Ru2RbO6 [Fd-3m]; PET-OMat-S (machine-learned potential) (remark: without LO-TO splitting); top optical phonon: 622 cm⁻¹
4H-Ge [P63/mmc], +1.5% equibiaxial strain in (10-10); PET-MAD-S 1.6 (machine-learned potential) (remark: without LO-TO splitting); top optical phonon: 281 cm⁻¹ [experiment: unstrained Ge (diamond cubic, Fd-3m): highest zone-centre phonon 300.5 cm⁻¹ (300 K, micro-Raman spectroscopy)]
Ga3AsP2O12 [C2]; DFT (r2SCAN) (remark: without LO-TO splitting); top optical phonon: 1184 cm⁻¹
In8Te3Se3S2 [Pm]; SevenNet-l3i5+D3(BJ) (machine-learned potential) (remark: without LO-TO splitting); top optical phonon: 258 cm⁻¹